We ran HSEsol on a La4In3(10-10) slab (space group R-3) (8.4 Å film) and found that its computed Eg is 0.00 eV.
We ran PBEsol+D3(BJ) on Ba2AgSbO6 (space group I4/m) and found that its volume per atom is 14.3 Å³ per atom.
When In2Al3GaP3As3 (space group P1) is calculated with PBEsol, the mixing enthalpy with respect to P1 In2Ga4P3As3 and P1 In2Al4P3As3 is 4.159 meV/atom.
We ran r²SCAN+D3(BJ) on gallium substituting for silicon in SrZnSi (space group P6_3/mmc) (1 in 8) and found that its substitutional energy is 0.43 eV.
We ran DSH on Ca2VMnO7 (space group Cm) and found that its computed largest Eg near the Fermi energy is 5.005 eV, its computed E_LUMO − E_HOMO is 5.005 eV and its highest spin moment of any atom is 2.035 μ_B.
We ran WC on Pt5CdP (space group P4/mmm) and found that its density of states N(E) averaged over approximately EF ± 0.4 eV is 0.450 states/eV per atom.
When the neutral oxygen self-interstitial in InTaO4 (space group Pnc2) (24-atom cell, from the pure elements) is calculated with MACE-MPA-0 (machine-learned potential), the E_form is 1.82 eV.
We ran PBEsol on Zn substituting for Na in NaBeAs (space group P63/mmc) (1 in 8) and found that its substitutional energy is 2.01 eV.
We ran PBEsol on gallium substituting for aluminum (next to 2 Co and 6 Ru) in Ru2CoAl3 (space group Fmmm) (1 in 12) and found that its density of states N(E) averaged over approximately EF ± 0.4 eV is 0.690 states/eV per atom.
When V substituting for Cr in Cr4Ga (space group I4/m) (8.33% V) is calculated with r2SCAN (remark: doubtful: the average over energy may be far from the value at the Fermi level itself, and can even change the other way), the density of states N(E) averaged over approximately EF ± 0.4 eV is 0.668 states/eV per atom.
We ran r2SCAN on Ba2SnBi2 (space group Cmc21) and found that its volume per atom is 40.7 Å³ per atom.
We ran HSE06+D3(BJ) on an atomically thin sheet of tetragonal antiperovskite Li2HOCl (1 layer) (remark: doubtful) and found that its E_vac − E_VBM is 9.60 eV.
We ran LDA on iron substituting for nickel in Zr2NiGe2 (space group C2/m) (1 in 6) and found that its density of states N(E) averaged over approximately EF ± 0.4 eV is 0.570 states/eV per atom.
When a Co3Al4(0001) slab (space group R-3m) (19.2 Å film) is calculated with HSE03, the computed Eg is 0.00 eV.
When a HfRhCuZn(110) slab (space group F-43m) (6.6 Å film) is calculated with SOGGA, the work function φ is 4.24 eV.
We ran r²SCAN+D3(BJ)-ATM on a Sr2Ir(110) slab (space group Fm-3m) (7.6 Å film) and found that its density of states N(E) averaged over approximately EF ± 0.2 eV is 0.789 states/eV per atom.
We ran BEEF-vdW on zirconium substituting for titanium in Ti2Mo (space group I4/mmm) (1 in 18) and found that its density of states N(E) averaged over approximately EF ± 0.4 eV is 1.520 states/eV per atom.
We ran r2SCAN on a neutral Zn-on-Al antisite (site 2 of 2) in ZnAl4GeN6 (space group Cm) (36-atom cell) and found that its net μ_spin per cell is 1 μ_B and its highest spin moment of any atom is 0.191 μ_B.
When 1T-PtSe2 (space group P-3m1) is calculated with r²SCAN+rVV10, the density of states N(E) averaged over approximately EF ± 0.4 eV is 0.207 states/eV per atom.
When a neutral O vacancy (site 3 of 4) in CSiO4 (space group P21) (24-atom cell, from the pure elements) is calculated with MS2 (remark: doubtful: it includes the strain energy of another functional's geometry), the E_form is 4.89 eV.
When wurtzite GaN is calculated with r2SCAN, the elastic tensor component C44 is 95.84 GPa, the νH is 0.255, the polycrystalline P-wave velocity is 7.567 km s⁻¹, the vt (polycrystal) is 4.338 km s⁻¹ and the elastic-constant Debye temperature TD is 636.8 K. In the lab, it shows a C44 of 105 GPa (wurtzite, single crystal, bulk), a Poisson's ratio of 0.255 (isotropic average of measured elastic constants), a longitudinal speed of sound of 7.8 km/s (from the single-crystal elastic constants), a transverse speed of sound of 4.44 km/s (from the single-crystal elastic constants) and a Debye temperature of 600 K (wurtzite).
We ran r2SCAN on antimony substituting for bismuth in Mg2InBi (space group P4/mmm) (1 in 8) and found that its density of states N(E) averaged over approximately EF ± 0.4 eV is 0.350 states/eV per atom.
When a neutral titanium vacancy (3-fold site) in Ti3Ta2Al2C3 (space group R-3m) (40-atom cell) is calculated with r2SCAN, the mean outward relaxation of the nearest neighbours around the defect is 0.061 angstrom and the maximum host-atom displacement is 0.061 angstrom.
When a La2PtPd2(001) slab (space group Immm) (12.1 Å film) is calculated with HSE06 (remark: doubtful: it includes the strain energy of another functional's geometry), the surface energy γ is 1.38 J m⁻².